optPBE-vdW run on CaCo2Sb2 (I4/mmm) finished: net magnetic moment μ = 0.3 μB/atom
GGA-PBEsol run on SrMnGe (P4/nmm), (100) surface, 6.0 Å film finished: net magnetic moment μ = 0.8 μB/atom
GGA-PBEsol run on Zr3Fe (P4/mmm) finished: net magnetic moment μ = 0.1 μB/atom
HLE16 run on Mg2PbMnO6 (R3) finished: net magnetic moment μ = 0.3 μB/atom
r²SCAN run on Ti2FeIr2PdZnGa (I212121) finished: net magnetic moment μ = 0.1 μB/atom
r²SCAN run on monoclinic iron(III) arsenate (P21/c) (remark: not the ground state) finished: net magnetic moment μ = 0.8 μB/atom
r²SCAN run on VWFe2(110) surface (P4/mmm), film thickness 3.9 Å (remark: doubtful) finished: net magnetic moment μ = 0.5 μB/atom
GGA-PBEsol run on CoPt (R3m) finished: net magnetic moment μ = 1.0 μB/atom; vs experiment: CoPt (P4/mmm): net moment 1.2 μB/atom
GGA-PBEsol run on ScFe4Si2 (P42/mnm) finished: net magnetic moment μ = 0.5 μB/atom
r²SCAN run on CsCuCoS2 (I-4m2), (100) surface, 5.7 Å film (remark: doubtful) finished: net magnetic moment μ = 0.4 μB/atom
GGA-PBEsol run on Mg2MnCdS2Te2 (Cm) finished: net magnetic moment μ = 0.6 μB/atom
r²SCAN run on Ru2Co3, (100) thin film, ~11 Å thick ({211} of the parent cubic lattice), outermost Ru replaced by Ag finished: net magnetic moment μ = 1.3 μB/atom
AM05 run on Fe2RhAu (I4/mmm) finished: net magnetic moment μ = 1.6 μB/atom
r²SCAN+rVV10 run on Fe2Ni7 (P-31m) finished: net magnetic moment μ = 1.2 μB/atom
GGA-PBEsol run on NpCu2Ge2(100) surface (I4/mmm), film thickness 8.0 Å (remark: doubtful) finished: net magnetic moment μ = 0.9 μB/atom
GGA-PBEsol run on Mn3Rh, (111) thin film, thickness ~8 Å, Fe replacing the outermost Mn atoms (remark: doubtful) finished: net magnetic moment μ = 0.2 μB/atom
r²SCAN run on RbNiInCl6 (P312), (11-20) surface, 6.3 Å film finished: net magnetic moment μ = 0.2 μB/atom
GGA-PBEsol run on TiCo2P2 (I4/mmm) (remark: doubtful: it relaxed to a cell whose proportions differ from the given one's by over 8%) finished: net magnetic moment μ = 0.2 μB/atom
GGA-PBEsol run on USiSe(100) surface (I4/mmm), film thickness 3.9 Å finished: net magnetic moment μ = 0.6 μB/atom
r²SCAN run on ScFeSi(100) surface (P4/nmm), film thickness 11.7 Å (remark: doubtful) finished: net magnetic moment μ = 0.2 μB/atom
r²SCAN run on NbNi8(100) surface (I4/mmm), film thickness 11.2 Å finished: net magnetic moment μ = 0.4 μB/atom
AM05 run on SrMoF6(110) surface (I4/m), film thickness 8.7 Å finished: net magnetic moment μ = 0.2 μB/atom
r²SCAN run on Rb2NiBr5(100) surface (I4mm), film thickness 14.9 Å finished: net magnetic moment μ = 0.1 μB/atom
HISS run on Co2NiGa3 (P4/mmm), (110) surface, 3.9 Å film finished: net magnetic moment μ = 0.6 μB/atom